DFT results

Crystal & Space group & Case & Functional & Remark & Result & experiment \\
\hline
CrV (1 1 1) surface & #227 & thickness t = 16.6 Å & r2SCAN meta-GGA & - & work function Φ 4.08 eV & - \\
Hg2SiTe4 & I-42m & (101) surface, 11.1 Å film & PET-MAD-S 1.6 (machine-learned potential) & - & surface energy per unit area 0.16 J m-2 & - \\
GeSiS$_{3}$ & #14 & - & r2SCAN+rVV10 & - & average interlayer spacing 6.733 Å & - \\
PdMg$_{5}$ & #157 & nickel-on-palladium substitution, 1 out of 12 & r2SCAN meta-GGA & - & DOS within ~0.4 eV of E$_{F}$ 0.371 states/eV per atom & - \\
Zr$_{3}$SSe$_{3}$Te$_{2}$ & #8 & - & v2-sregTM & - & calculated bandgap 0.00 eV & - \\
IrRuLaB$_{2}$ (1 0 0) surface & #119 & thickness t = 3.9 Å & SG4 & - & DOS within ~0.2 eV of E$_{F}$ 0.659 states/eV per atom & - \\
TaRuRh2 & P4/mmm & Ir substituting for Ru, 1 in 8 & r2SCAN meta-GGA & - & lattice parameter a 3.849 Å; c 3.901 Å; average bond length at the dopant site (12 nearest neighbors) 2.740 Å; change in cell volume per atom 0.097 % & - \\
CuBSSe & I212121 & - & HSE06 hybrid DFT & - & calculated bandgap 2.56 eV & - \\
MnCu$_{2}$SiS$_{4}$ (1 0 0) surface & #121 & thickness t = 10.6 Å & DFT (PBEsol) & - & mean NN distance 2.167 Å; extent of the slab's atomic coordinates along the surface normal 10.74 Å; shortest interatomic distance 2.059 Å & - \\
Hf3ZrN4 & P-6m2 & neutral Zr vacancy, 32-atom cell, from the pure elements & AM05 & doubtful: it includes the strain energy of another functional's geometry & E$_{f}$ 4.54 eV & - \\
InPt$_{2}$Np$_{2}$ (1 0 0) surface & #127 & thickness t = 7.6 Å & MACE-MPA-0 (machine-learned potential) & - & surface energy per unit area 1.33 J m-2 & - \\
Al$_{5}$In & #123 & zinc-on-aluminum substitution (site 1 of 3), 1 out of 20 & r2SCAN+SOC & doubtful: the k-mesh, or the interpolation on it, may be too coarse & substitution energy 0.16 eV & - \\
ordered Cd$_{0.8}$Hg$_{0.2}$Te (0 1 0) surface & #8 & thickness t = 6.9 Å & DFT (PBEsol) & - & surface energy per unit area 0.27 J m-2 & - \\
Al$_{6}$Ir$_{5}$ & #71 & - & HSE06 hybrid DFT & doubtful: it includes the strain energy of another functional's geometry & enthalpy of formation -1.09 eV/atom & - \\
H$_{2}$InAsO$_{5}$ & #2 & silicon-on-arsenic substitution, 1 out of 4 & DFT (PBEsol) & - & total magnetization of the cell 1 μ_B; largest on-site spin moment 0.440 μ_B & - \\
Ruddlesden–Popper V$_{2}$Sr$_{3}$O$_{7}$ & #139 & bromine-on-oxygen substitution (site 2 of 3), 1 out of 28 & DFT (PBEsol) & - & DOS within ~0.4 eV of E$_{F}$ 0.309 states/eV per atom; total magnetization of the cell 0.084 μ_B & - \\
Ni2Cu2Al3 & R3m & - & r2SCAN+rVV10 & - & DOS within ~0.2 eV of E$_{F}$ 0.503 states/eV per atom & - \\
Mo2Sb3 & C2/m & - & OFR2 & doubtful: it includes the strain energy of another functional's geometry & enthalpy of formation -0.01 eV/atom & - \\
OsScGe & #189 & - & r2SCAN meta-GGA & - & lattice parameter a 6.968 Å; c 3.437 Å; density 10.61 g cm⁻³; mean NN distance 2.597 Å; shortest interatomic distance 2.474 Å & a = 6.928 Å \\
LiNa$_{5}$O$_{6}$ & #155 & - & MACE-MPA-0+D3(BJ) (machine-learned potential) & - & enthalpy of formation -1.26 eV/atom & - \\
BaZnP2O7 & P-1 & - & r2SCAN+D4 & - & calculated largest gap near E$_{F}$ 5.262 eV; calculated energy gap between occupied and unoccupied states 5.262 eV & - \\
HfZr3Pd2 & P4mm & - & DFT-LDA & - & DOS within ~0.4 eV of E$_{F}$ 0.730 states/eV per atom & - \\
Sn$_{3}$Se$_{3}$S & #11 & freestanding sheet, 1 ML & DFT-LDA & - & calculated minimum direct band gap 0.707 eV & - \\
IrCoCuAl & - & (110) film, about 8 Å thick, with Ga for the outermost Al & HSE06 hybrid DFT & doubtful & work function Φ 4.69 eV & - \\
ordered HfS$_{1.2}$Se$_{0.8}$ & #12 & antimony-on-selenium substitution (site 1 of 2), 1 out of 12 & rVV10 & - & substitution energy 2.58 eV & - \\
CaMg2P2O8 & P-3 & (10-11) surface, 3.8 Å film & DFT (PBEsol) & - & E$_{vac}$ − E$_{CBM}$ 2.55 eV & - \\
InGaSb2 & Pmc21 & (110) surface, 3.9 Å film & SCAN+rVV10 & - & E$_{vac}$ − E$_{CBM}$ 3.79 eV & - \\
In$_{3}$PtMg$_{12}$ & #123 & tin-on-indium substitution (site 2 of 2), 1 out of 6 & r2SCAN meta-GGA & - & lattice parameter a 4.392 Å; c 17.39 Å; average bond length at the dopant site (12 nearest neighbors) 3.145 Å; change in cell volume per atom 0.066 % & - \\
BiCdRbCl$_{6}$ & #149 & - & PET-OMAD-S (machine-learned potential) & - & B$_{0}$ 13 GPa & - \\
Ta3Mo8 & C2/m & (110) surface, 8.3 Å film & r2SCAN meta-GGA & - & work function Φ 4.01 eV & - \\
Eu$_{2}$PBr (11-20) surface & #166 & thickness t = 6.3 Å & DFT (PBEsol) & - & net spin moment 3.50 μB per atom & - \\
CoCa$_{2}$O$_{3}$ & #71 & - & r2SCAN meta-GGA & - & net spin moment 0.17 μB per atom & - \\